DFT results

Crystal	Symmetry	System	Theory	Result	measured
Sc₄AsSe₃	I4/mmm	-	r2SCAN+rVV10	net magnetization 0.00 μB/atom	-
ordered Rb₀.₅Li₀.₅ScO₂	P6₃/mmc	-	HSE06	net magnetization 0.00 μB/atom	-
copper nickel iridium telluride CuNi₄₀IrTe₃₂	Pm	-	r²SCAN	density ρ 7.97 g/cm³; decomposition energy (negative if stable) 18 meV atom⁻¹; cohesive energy (E_coh) 3.80 eV atom⁻¹; total DOS at the Fermi energy 0.63 per eV per atom	-
Cs6Cu3FeTa2Se4S8	Fddd	-	r²SCAN	modulus of rigidity (G) 7 GPa; Young's modulus E 19 GPa	-
intermetallic V₈MnAl	P4/m	-	r²SCAN	bulk elastic modulus 134 GPa	-
tetragonal Fe₂B	-	double counting: fixed, kelvin: 600	r2SCAN+DMFT at 600 K with a fixed double counting	spectral weight on magnetic ions normalised to the total at the poorer edge of the DMFT energy gap, assigned 0 if there is no gap or a broad band sets it 0.00 %	-
lithium tungsten oxide Li₆WO₆	R3̄	-	PBEsol	density ρ 4.39 g/cm³	-
Fe14Si4Te5	Cmmm	-	r²SCAN	density ρ 7.01 g/cm³; decomposition energy (negative if stable) 277 meV atom⁻¹; cohesive energy (E_coh) 4.06 eV atom⁻¹; total DOS at the Fermi energy 0.48 per eV per atom	-
AlSi₄C₄N	R3m	-	r2SCAN+rVV10	density ρ 3.24 g/cm³; decomposition energy (negative if stable) 29 meV atom⁻¹; cohesive energy (E_coh) 6.43 eV atom⁻¹	-
ordered In₀.₅Ga₀.₅N	P4̄m2	temperature: 300	a constant relaxation time in r2SCAN with spin-orbit coupling	undoped Seebeck coefficient at 300 K -245 μV K⁻¹	-
Li2TiN2	P-3m1	neutral N vacancy, N-rich	r²SCAN	E_form 3.12 eV	-
NiNb2O6	Pbcn	-	r2SCAN+U+rVV10	average volume per atom 11.1 Å³ per atom	volume = 11.16 Å³/atom (diffraction)
Ti₂CN	R3̄m	(101̄4)-oriented surface	r²SCAN	WF 3.41 eV	-
lead oxide PbO	I4/mmm	-	HSE06	computed lowest direct bandgap 2.69 eV; bandgap calculated with spin–orbit coupling (SOC) 2.62 eV	PbO (P4/nmm): smallest direct gap = 2.84 eV (300 K, optical absorption); PbO (phase not stated): band gap = 2.8 eV
lithium mercury indium telluride LiHg₂InTe₄	I4̄	-	HSE06	computed band gap 1.20 eV	-
calcium gallium selenide CaGa₂Se₄	C2/m	-	r2SCAN+rVV10	net magnetization 0.00 μB/atom	-
ScSiS3	R-3	-	r²SCAN	density ρ 2.54 g/cm³; cohesive energy (E_coh) 4.89 eV atom⁻¹	-
PbTi₁₄Sn₄TcO₄₀	P1̄	-	r²SCAN	ΔHf -2.80 eV atom⁻¹	-
Be₂B₂O₅	Pbcn	-	r²SCAN	elongation of the crystal's equilibrium form 1.48; flatness of the equilibrium crystal habit 1.5; surface area fraction of the dominant form on the equilibrium crystal shape 29 %; average surface energy γ_avg of the Wulff particle 0.70 J/m²; nanoparticle formation energy (size 5 nm) -2.622 eV atom⁻¹; Wulff shape sphericity Ψ 0.85	-
B-Ta₂O₅	C2/c	-	G0W0 from r2SCAN	quasi-particle gap from single-shot GW 5.00 eV	Ta2O5 (phase not stated): band gap = 3.9 eV
calcium copper oxide CaCu₂O₄	Ccce	-	a learned potential, on slabs that it relaxed and DFT didn't	weighted surface energy ⟨γ⟩ from the Wulff construction (slabs optimised with an ML potential, not with DFT) 0.68 J/m²; area fraction of the dominant facet family in the Wulff shape (MLIP-relaxed slabs, no DFT relaxation) 77 %; Wulff shape flatness (MLIP-relaxed slabs, no DFT relaxation) 1.56; equilibrium morphology elongation (slabs optimised with an ML potential, not with DFT) 1.55; sphericity Ψ of the Wulff construction from slabs optimized with a machine-learned interatomic potential and not with DFT 0.76	-
Sc3Hf6Ti3AsTe23	P31m	-	r²SCAN	density ρ 6.55 g/cm³; decomposition energy (negative if stable) 44 meV atom⁻¹; cohesive energy (E_coh) 4.28 eV atom⁻¹; total DOS at the Fermi energy 0.27 per eV per atom	-
Sr₅Si₃F	I4/mcm	-	r²SCAN	density ρ 3.51 g/cm³; decomposition energy (negative if stable) 7 meV atom⁻¹; cohesive energy (E_coh) 3.76 eV atom⁻¹; total DOS at the Fermi energy 0.43 per eV per atom	-
cesium cadmium arsenide CsCdAs	P4/nmm	-	r2SCAN+rVV10	average volume per atom 30.9 Å³ per atom	-